{"compound": "perovskite CsCaCl3", "system": "after r2SCAN+rVV10 structural relaxation", "method": "G0W0@r²SCAN, plus r²SCAN's shift by spin-orbit coupling", "calculated VBM–CBM gap [eV]": 8.52}
{"compound": "C14 ScFe2", "method": "revPBE", "length of lattice vector a [Å]": 4.962, "c-axis length [Å]": 8.129, "measured": "a = 4.974, c = 8.135 Å (300 K, powder XRD)"}
{"compound": "Cs2CdGe3Se8", "space_group": "P212121", "method": "B3LYP", "remark": "it relaxed far from the starting structure", "calculated VBM–CBM gap [eV]": 2.84, "measured": "band gap = 2.49 eV (orthorhombic)"}
{"compound": "Ir2S3", "space_group": "Pbcn", "method": "r2SCAN", "volume [Å^3/atom]": 15.8}
{"compound": "PbFeO(BO3)", "space_group": "Pnma", "method": "r²SCANh", "heat of formation [eV atom⁻¹]": -1.98}
{"compound": "rocksalt RbF", "space_group": "Fm-3m", "system": "at the r2SCAN geometry", "method": "r²SCAN with independent particles and r²SCAN's gap", "electronic dielectric constant": 2.14, "measured": "electronic permittivity = 1.93 (NaCl structure, 290 K)"}
{"compound": "Cs2CdSn3Se8", "space_group": "P212121", "method": "HSE06+D3", "length of lattice vector a [Å]": 7.865, "b-axis lattice constant [Å]": 12.387, "c-axis length [Å]": 18.320, "measured": "a = 7.934, b = 12.734, c = 18.539 Å (293 K, diffraction, on the paper's own axes)"}
{"compound": "cubic BaSnO3", "space_group": "Pm-3m", "method": "PBE0", "calculated minimum direct energy gap [eV]": 3.77, "measured": "smallest direct gap = 3.1 eV (cubic perovskite, single crystal, optical transmission)"}
{"compound": "chalcopyrite LiGaTe2", "method": "optB86b-vdW", "heat of formation [eV atom⁻¹]": -0.60}
{"compound": "KYbSiS4", "space_group": "P21", "method": "HSE06", "calculated minimum direct energy gap [eV]": 2.14}
{"compound": "sinoite (Si2ON2)", "method": "r2SCAN", "cohesive energy per atom [eV atom⁻¹]": 6.18}
{"compound": "Ce15B8N25", "space_group": "R-3c", "method": "HSE06+D3", "calculated VBM–CBM gap [eV]": 0.52}
{"compound": "tetragonal FeTe", "space_group": "P4/nmm", "method": "AM05", "length of lattice vector a [Å]": 3.691, "c-axis length [Å]": 6.408, "measured": "a = 3.821, c = 6.269 Å (tetragonal)"}
{"compound": "Ba3Bi2TeO9", "space_group": "P-3c1", "system": "at the r2SCAN geometry", "method": "CAM-B3LYP", "calculated VBM–CBM gap [eV]": 5.89}
{"compound": "C15 ZrFe2", "method": "B3LYP", "length of lattice vector a [Å]": 7.242, "measured": "a = 7.05 Å (C15)"}
{"compound": "half-Heusler ZrCoSb", "method": "HSEsol", "heat of formation [eV atom⁻¹]": -0.75}
{"compound": "BaZnOS", "space_group": "Cmcm", "method": "HSE06", "heat of formation [eV atom⁻¹]": -1.92}
{"compound": "Li2SiO3", "space_group": "Cmc21", "method": "B3LYP", "length of lattice vector a [Å]": 9.384, "b-axis lattice constant [Å]": 5.398, "c-axis length [Å]": 4.719, "measured": "a = 9.36, b = 5.395, c = 4.675 Å (diffraction, on the paper's own axes)"}
{"compound": "BaNd2Ti3O10", "space_group": "P21/m", "method": "r²SCAN+rVV10", "remark": "it relaxed far from the starting structure", "heat of formation [eV atom⁻¹]": -3.60}
{"compound": "ZnWO4", "space_group": "P2/c", "method": "B3LYP", "electronic dielectric constant": 4.46}
{"compound": "cubic BaZrO3", "method": "PBE0", "shear modulus (isotropic average) [GPa]": 102, "polycrystalline elastic modulus E [GPa]": 254, "effective isotropic Poisson ratio": 0.244, "elastic constant C11 [GPa]": 322, "elastic constant C12 [GPa]": 87.7, "elastic constant C13 [GPa]": 87.7, "measured": "shear modulus = 103 GPa (cubic perovskite), Young's modulus = 243 GPa, Poisson's ratio = 0.237 (polycrystal, 96% dense, 298 K)"}
{"compound": "Pb7O4(BO3)Br3", "space_group": "C2/c", "method": "LAK", "length of lattice vector a [Å]": 16.868, "b-axis lattice constant [Å]": 9.067, "c-axis length [Å]": 21.951, "β [deg]": 98.26}
{"compound": "EuMnO3", "space_group": "Pnma", "method": "AM05", "length of lattice vector a [Å]": 5.374, "b-axis lattice constant [Å]": 7.564, "c-axis length [Å]": 5.346, "measured": "a = 5.866, b = 7.448, c = 5.34 Å (diffraction, on the paper's own axes)"}
{"compound": "Rh2FeSn", "space_group": "I4/mmm", "method": "HSEsol", "net magnetization [μ_B/atom]": 1.07, "measured": "saturation moment per atom = 0.76 μB (tetragonally distorted Heusler, from low-field study)"}
{"compound": "Ba3Er2P4S16", "space_group": "Pbcn", "method": "PBE", "heat of formation [eV atom⁻¹]": -1.18}
{"compound": "CrOCl", "space_group": "Pmmn", "method": "r²SCAN+rVV10", "shear modulus (isotropic average) [GPa]": 35.7, "polycrystalline elastic modulus E [GPa]": 86.7, "effective isotropic Poisson ratio": 0.213, "elastic constant C11 [GPa]": 194, "elastic constant C12 [GPa]": 35.7, "elastic constant C13 [GPa]": 16.4}
{"compound": "MoSi2-type OsAl2", "method": "PBEsol", "volume [Å^3/atom]": 13.8}
{"compound": "TaCl5", "space_group": "C2/m", "method": "r2SCAN", "length of lattice vector a [Å]": 18.920, "b-axis lattice constant [Å]": 18.118, "c-axis length [Å]": 6.028, "β [deg]": 90.60}
{"compound": "BaAl4Se7", "space_group": "Pc", "method": "BEEF-vdW", "volume [Å^3/atom]": 27.7, "measured": "volume = 25.32 Å³/atom (93 K, diffraction)"}
{"compound": "CdCl2", "space_group": "R-3m", "method": "vdW-DF2", "volume [Å^3/atom]": 27.3, "measured": "volume = 24.94 Å³/atom (diffraction)"}
{"compound": "C15 TmPt2", "method": "vdW-DF3-opt2", "length of lattice vector a [Å]": 7.587, "measured": "a = 7.556 Å (MgCu2 type (C15))"}
{"compound": "GdIr2", "space_group": "Fd-3m", "method": "AM05", "local spin moment on Gd [Bohr magnetons]": 6.96}